Simulation summary

O₄SrW (I4₁/amd, tetragonal); r2SCAN; volume 17.0 Å³ per atom
Cu4In2Al2S6TeSe (P1), at 0.5 GPa; r2SCAN0; computed band gap 2.80 eV
high-pressure clinoenstatite (MgO₃Si) (C2/c, monoclinic), +2% biaxial strain in the (100) plane, other dimensions held; HSE06; onset of strong absorption (10 per μm) 7.833 eV; reflectance at 589 nm 5.518 %; refractive index at 589 nm 1.614; extinction coefficient at 589 nm 0.000; refractive index at 193 nm 1.785; extinction coefficient at 193 nm 0.004 [lab value: unstrained MgO3Si (clinoenstatite): refractive index = 1.66 (at 589 nm, single value)]
Ge₂RuTa₂ (P4/mbm, tetragonal); LDA; energy of formation -0.24 eV per atom
Au₂GaMg (P6₃/mmc, hexagonal), +1.5% biaxial strain in the (11-20) plane; PET-OMat-S (machine-learned potential); volume 18.9 Å³ per atom [lab value: unstrained Au2GaMg (P63/mmc): volume = 17.91 Å³/atom (297 K, diffraction)]
GaRhZr₄ (P4/mcc, tetragonal), on the lattice of Zr4CoGa; r2SCAN; mean distance to the nearest neighbour 2.765 Å; mean distance from the Rh site to its 10 nearest neighbours 2.772 Å
BrF₂I₃Rb₂ (Amm2, orthorhombic), Amm2 order with 0% unlike pairs; optB88-vdW; mean electron mass 0.38 electron masses
HfO₁₂Sr₄Zr₃ (P4/mmm, tetragonal), at 2 GPa; r2SCAN; computed band gap 3.95 eV
Sc2SbO2 (I4/mmm); r2SCAN (remark: doubtful: it includes the strain energy of another functional's geometry); energy of formation -2.82 eV per atom
Al₅Ga₃N₈ (C222, orthorhombic), -1.5% uniaxial strain along [100]; HSE06+BSE; refractive index at 589 nm with excitons 2.370
CaSnCl6 (P312); r2SCAN; volume 26.4 Å³ per atom
Sn4SeS3 (Pm), -3.6% biaxial strain in the (010) plane, other dimensions held; PBEsol; computed band gap 0.00 eV [lab value: SnS0.75Se0.25 (alloy, orthorhombic, Pnma): smallest direct gap = 1.2 eV (film, UV-Vis transmission)]
NaO₄Ti₂ (Imm2, orthorhombic); PBEsol+DMFT; largest lasting moment of a d shell in the paramagnet 0.110 μB; largest instantaneous moment of a d shell 1.278 μB; mass enhancement of the quasiparticles 1.289
AgClSrTe (P4/nmm, tetragonal); LMBJ; hole mass (harmonic mean over directions) 0.724 m_e
Rb₂S₄SeTe (P1, triclinic), +1.2% uniaxial strain along [001]; HSE06; computed band gap 2.06 eV
Mg₂O₃V (Immm, orthorhombic), +2% uniaxial strain along [010], other dimensions held; HSE06; computed band gap 3.14 eV
Cr₂NPtW (P4/mmm, tetragonal); HSE03; largest spin moment on one atom 2.810 μB
HfVMo2N4 (P3m1), +0.5% biaxial strain in the (0001) plane; SevenNet-0 (machine-learned potential); volume 10.4 Å³ per atom
PdPt₅Ta₄ (P4/mmm, tetragonal); HSE06; volume 15.9 Å³ per atom
B₂MoPt (Pnma, orthorhombic), on the lattice of MoNiB2; SG4; density of states within about 0.4 eV of the Fermi level 0.238 states/eV per atom
Fe2Co3Ga (P-3m1); MACE-MPA-0 (machine-learned potential); lowest optical phonon at the zone centre (negative if imaginary) 100.0 cm⁻¹
IOY (R3̄m, rhombohedral), -2.4% biaxial strain in the (0001) plane; r2SCAN+D3(BJ); lattice constant a 3.810 Å; lattice constant c 32.40 Å; density 5.671 g/cm³; mean distance to the nearest neighbour 2.551 Å; shortest distance from I to its first shell of neighbours 3.112 Å; longest distance from I to its first shell of neighbours 3.112 Å
BiGeI₆Rb (P312, trigonal); PBEsol; energy of formation -0.84 eV per atom
BiCu₂ScSe₄ (I4̄2m, tetragonal); PBE0; computed smallest direct gap 2.550 eV; median energy of the optical transitions 4.735 eV